First-principles data

With N12, we obtain for LiAuMn (I4mm) (parallel spin configuration) a magnetization M of 1.28 Bohr magnetons per atom.
With HSE06, we obtain for C15 Ni2Pu (remark: doubtful) a magnetization M of 1.67 Bohr magnetons per atom.
With LDA, we obtain for C3H6Te (P21/c) (remark: doubtful: it includes the strain energy of another functional's geometry) a formation energy from the elements of 0.03 eV atom⁻¹.
With HSE06, we obtain for CoGaF6 (R-3) (uniaxial strain ∥ [0001]: +1.5%) a magnetization M of 0.50 Bohr magnetons per atom.
With PBEsol, we obtain for ReCo3 (P63/mmc) (on the lattice of ReIr3) a near-EF spin polarization of 5.85 %, a VRH shear modulus G of 61.22 GPa, an E_Hill of 117.1 GPa, a C11 of 93.79 GPa, a C12 of -13.95 GPa and a C13 of -3.27 GPa.
As measured, Li3TaO4 (alloy, Fm-3m) has a smallest direct gap of 4.95 eV (diffuse reflectance). Calculations on lithium orthotantalate (Pmn21) with HSE06 yield a calculated min. direct gap of 7.221 eV.
Calculations on In2CuSn2 (C2/m) with r²SCAN yield a cell volume per atom of 23.6 Å^3/atom.
Calculations on FeRbF6 (R-3) (keeping the KFeF6 lattice) with RS-DDH yield a largest atomic spin magnetic moment of 2.807 μ_B.